Calculated properties

BPH$_{5}$Br [Cmc2$_{1}$, orthorhombic] by MS0 => median optical excitation energy 9.609 eV
CsRbMgFeH$_{6}$ [P3m1, trigonal] by DFT (PBEsol) => volume 15.4 Å³/atom
NbFeBC [P4/nmm, tetragonal] by DFT-LDA (remark: doubtful: it includes the strain energy of another functional's geometry) => formation energy per atom -0.33 eV/atom
SiTe [C2, monoclinic], -0.5% uniaxial deformation along [100] by HISS => computed band gap E$_{g}$ 1.10 eV [measured: unstrained SiTe (amorphous): optical gap 1.24 eV (mobility edge to mobility edge transition, pump-probe reflectivity)]
TiCoCuNi [F-43m], on the lattice of TiCoCuAl by r²SCAN+SOC (remark: doubtful) => computed band gap E$_{g}$ 0.00 eV
SrCu2GeTe4 [I-42m] by r2SCAN meta-GGA (remark: doubtful: it relaxed to a cell whose proportions differ from the given one's by over 8%) => hole conductivity effective mass (directional harmonic mean) 0.602 m0
MgZn$_{2}$Te$_{3}$ [Cc, monoclinic] by DFT-LDA => computed band gap E$_{g}$ 1.31 eV
Mg$_{2}$Sc$_{6}$O [Fm$\bar{3}$m, cubic], (001)-plane biaxial strain: -3.6% by MACE-MPA-0 (machine-learned potential) => energy difference ΔE with respect to the unstrained lattice 13.14 meV/atom, avg. in-plane stress (+ = tension) -3.095 GPa
WPt$_{4}$Ag$_{3}$ [I4/mmm, tetragonal] by HSEsol => density of states N(E) averaged over approximately E$_{F}$ ± 0.2 eV 0.308 states/eV per atom
C$_{12}$H$_{14}$Cl$_{2}$N$_{2}$O$_{8}$ [P$\bar{1}$, triclinic], at 1.5 gigapascals by HSE06+D3 => volume 9.3 Å³/atom [measured: C12H14Cl2N2O8 (P-1) at ambient pressure: volume 10.17 Å³/atom (120 K, diffraction)]
Ni$_{5}$CuSb$_{2}$ [R3m, rhombohedral], 25% unlike-species pairs, R3m ordering by DFT (PBEsol) => formation energy per atom -0.03 eV/atom
ordered Ta$_{1.5}$Nb$_{0.5}$O$_{5}$ [Cm, monoclinic], (001)-plane biaxial strain: -0.8% by evGW@r²SCAN => computed direct band gap 4.072 eV
InSeCl$_{7}$ [P1, triclinic] by r²SCAN0 => computed direct band gap 5.229 eV
Sc$_{3}$Rh$_{2}$Pt [P4/mmm, tetragonal], (001)-plane biaxial strain: -2% by r2SCAN meta-GGA => lattice parameter a 3.164 Å, nearest-neighbor distance averaged over all atoms 2.777 Å
Sr$_{3}$TiPbO$_{7}$ [I4mm, tetragonal] by HSE06 hybrid DFT => average electron effective mass 0.47 m0
monoclinic La$_{2}$Ti$_{2}$O$_{7}$ by HSE06 hybrid DFT => average electron effective mass 1.52 m0
MnV$_{2}$S$_{2}$Se$_{2}$ [C2/m, monoclinic], magnetic configuration: parallel by r2SCAN meta-GGA => density of states N(E) averaged over approximately E$_{F}$ ± 0.4 eV 0.553 states/eV per atom, spin polarization near E$_{F}$ 14.36 %, maximum site-projected spin moment 3.467 Bohr magnetons
MnS$_{2}$ [P6$_{3}$mc, hexagonal], (0001)-plane biaxial strain: -3.6% by LDA+SOC => total magnetic moment per atom 0.79 μB per atom
Cu$_{6}$NbVTe$_{8}$ [P$\bar{4}$m2, tetragonal] by AK13 (remark: doubtful) => average electron effective mass 1.57 m0
C$_{7}$H$_{5}$IO$_{2}$ [P2$_{1}$, monoclinic] by r²SCAN+D3(BJ) => unit-cell edge length b 5.865 Å, lattice constant c 14.70 Å, density 2.344 g/cm^3, nearest-neighbor distance averaged over all atoms 1.199 Å, interaxial angle β in the conventional cell 91.91 °, distance from H to its farthest first-shell neighbor 1.086 Å
barium hexafluorostannate [No. 225], +0.8% biaxial strain in the (111) plane by GW (G₀W₀@r²SCAN) => computed band gap E$_{g}$ 10.43 eV
Sr$_{2}$ZrTaO$_{6}$ [Fm$\bar{3}$m, cubic] by HSE06 hybrid DFT => density of states N(E) averaged over approximately E$_{F}$ ± 0.2 eV 0.170 states/eV per atom, VRH shear modulus G 84.23 GPa, VRH-averaged elastic modulus E 219.1 GPa, C11 370.4 GPa, C12 89.57 GPa, C44 59.05 GPa
Pt5Se9Te [Cm], -3.6% uniaxial strain along [001] by rev-vdW-DF2 => density of states N(E) averaged over approximately E$_{F}$ ± 0.4 eV 0.318 states/eV per atom, energy difference ΔE with respect to the unstrained lattice 6.107 meV/atom, axial stress under uniaxial loading (tensile positive) -2.516 GPa
Li$_{2}$MoF$_{6}$ [P312, trigonal], (0001)-plane biaxial strain: -0.5% by HSE06 hybrid DFT => computed band gap E$_{g}$ 0.00 eV
KSnH [P21/m] by DFT (PBEsol) => hole conductivity effective mass (directional harmonic mean) 0.327 m0, VRH shear modulus G 9.85 GPa, VRH-averaged elastic modulus E 24.47 GPa, polycrystalline Poisson's ratio ν (Hill average) 0.242, v$_{L}$ (polycrystal) 2.958 km s⁻¹
CrFe$_{4}$Rh [F$\bar{4}$3m, cubic] by r2SCAN meta-GGA (remark: doubtful) => formation energy per atom 0.20 eV/atom
cubic antiperovskite Na$_{3}$SeH by DFT-LDA => volume 17.3 Å³/atom
BaAu$_{2}$P$_{4}$ [Fddd, orthorhombic], at 4 gigapascals by DFT (PBEsol) => volume 20.6 Å³/atom [measured: BaAu2P4 (Fddd) at ambient pressure: volume 22.54 Å³/atom (293 K, diffraction)]
Ba$_{3}$NiO$_{4}$ [R$\bar{3}$c, rhombohedral], (0001)-plane biaxial strain: -0.5% by r2SCAN meta-GGA => total magnetic moment per atom 0.25 μB per atom
LiSc2CSn [P4/mmm] by HSE06 hybrid DFT => computed band gap E$_{g}$ 0.00 eV
MgCd$_{2}$Sn$_{2}$O$_{5}$ [Cm, monoclinic] by DFT-LDA (remark: doubtful: it includes the strain energy of another functional's geometry) => formation energy per atom -1.63 eV/atom
NbRuCoGa [F-43m] by DFT-LDA (remark: doubtful: it includes the strain energy of another functional's geometry) => formation energy per atom -0.32 eV/atom